DFT results

[r²SCAN+rVV10] tetragonal KCd4As3 in P4/mmm: volume = 26 A^3/atom [experimental value: KCd4As3 (R-3m): volume 25.91 Å³/atom (200 K, diffraction)]
[the Bethe-Salpeter equation (on r²SCAN's bands)] trigonal SnB2O3F2 in P31m: BSE-calculated electron–hole binding energy of the lowest-lying spin-singlet exciton = 0.923 eV, E(first bright exciton) − E(S_1) = 0.000 meV, total oscillator strength per unit volume of the lowest-energy bright exciton = 9.64 per nm³, oscillator strength f of the lowest-energy bright exciton, maximized over light polarization = 14.5 per nm³, energy of the lowest singlet exciton relative to the lowest triplet = 1431.1 meV
[DFT (r2SCAN)] tetragonal NiAuAl4 in I4_1/amd: integrated solar absorptance A_sol of an optically flat surface = 27 %, −ε′/ε″ (633 nm) = 1.95, spectral reflectance at 633 nm = 75 %, visible light transmittance of a film 10 nm thick = 59 %
[r²SCAN+rVV10] tetragonal In5S2Cl in I4/mcm: total magnetic moment per atom = 0.0 Bohr magnetons per atom
[r²SCAN+rVV10] monoclinic NaLiZnCl4 in Pc: ε(0) = 4
[r²SCAN+rVV10] rock-salt magnesium sulphide: total magnetic moment per atom = 0.0 Bohr magnetons per atom
[DFT (r2SCAN)] triclinic Zr14CoNi2Cu17 in P1: E_f = -0.2 eV atom⁻¹
[DFT (r2SCAN)] monoclinic LiAuO2 in C2/m: D_calc = 8.65 g cm⁻³, formation energy ΔE_cp relative to the most competing phases = 84 meV/atom
[r²SCAN+rVV10] orthorhombic Ba2Ge3Te in Cmcm: spin polarization of the current (negative for minority spin) = 0.0 %, root mean square Fermi velocity = 8.81 10⁵ m/s, smallest principal plasma frequency = 0.44 eV, ρλ product = 31.3 10⁻¹⁶ Ω m², resistivity times electron mean free path along the axis where the product is smallest = 12.7 10⁻¹⁶ Ω m², product of bulk resistivity and mean free path along the least favourable axis = 888.4 10⁻¹⁶ Ω m²
[a learned potential, quasi-harmonic to first order, on a structure that the potential relaxed and DFT didn't] tetragonal CoSi3P4 in I-42m: α_c (300 K, MLIP) = -1.3 10⁻⁶/K
[r²SCAN+rVV10] cubic Ti6PdAl in Pm-3: volume = 16 A^3/atom
[rev-vdW-DF2] trigonal PtScTe4 in P-3m1: E_f = -0.7 eV atom⁻¹
[r²SCAN, quasi-harmonic to first order] trigonal YZn4Al4P8 in P-3m1: c-axis CTE at room temperature (r2SCAN) = 10.2 10⁻⁶/K
[r²SCAN+rVV10] tetragonal AuGaGeSe4 in I-4: D_calc = 6.37 g cm⁻³, formation energy ΔE_cp relative to the most competing phases = 33 meV/atom, atomisation energy per atom = 3.46 eV atom⁻¹
[DFT (r2SCAN)] BaRh2P2 in I4/mmm: E_f = -1.1 eV atom⁻¹
[DFT (r2SCAN)] Cu3Se2S in Amm2: volume = 19 A^3/atom
[r²SCAN+rVV10, for one domain at 0 K] tetragonal lithium aluminum iodide in I-4: absolute c-axis piezoelectric strain coefficient d_33 = 0.0 pC/N
[DFT (r2SCAN)] rhombohedral LiMgCl3 in R3c: D_calc = 2.30 g cm⁻³, atomisation energy per atom = 3.54 eV atom⁻¹
[DFT (r2SCAN)] CaPtGe in I41md: D_calc = 7.77 g cm⁻³, atomisation energy per atom = 4.85 eV atom⁻¹, D(E_F) = 0.424 per eV per atom
[DFT (r2SCAN)] orthorhombic Zr2Nb2MoAl in Cmcm: total magnetic moment per atom = 0.0 Bohr magnetons per atom
[DFT (r2SCAN)] hexagonal LaPdP in P6_3/mmc: D_calc = 7.24 g cm⁻³, formation energy ΔE_cp relative to the most competing phases = -85 meV/atom, atomisation energy per atom = 5.25 eV atom⁻¹, D(E_F) = 0.16 per eV per atom
[DFT (r2SCAN)] CaAg2S2 in P-3m1: total magnetic moment per atom = 0.0 Bohr magnetons per atom
[DFT (PBEsol)] tetragonal SrBiI in I4/mmm: volume = 34 A^3/atom
[Boltzmann equation in r²SCAN] delafossite YCuO2 in R-3m, temperature: 300: r²SCAN-calculated mean κ_ph at room temperature = 19.6 W m-1 K-1, lattice thermal conductivity along the least conductive direction at room temperature (BTE, r2SCAN) = 18.20 W m-1 K-1, max/min LTC anisotropy at room temperature (DFT-r2SCAN + BTE) = 1.22, mean fractional phonon linewidth at room temperature from r²SCAN Boltzmann transport calculations = 1.8 %, coherence fraction κ_C/(κ_P + κ_C) at room temperature from r2SCAN BTE calculations = 1 %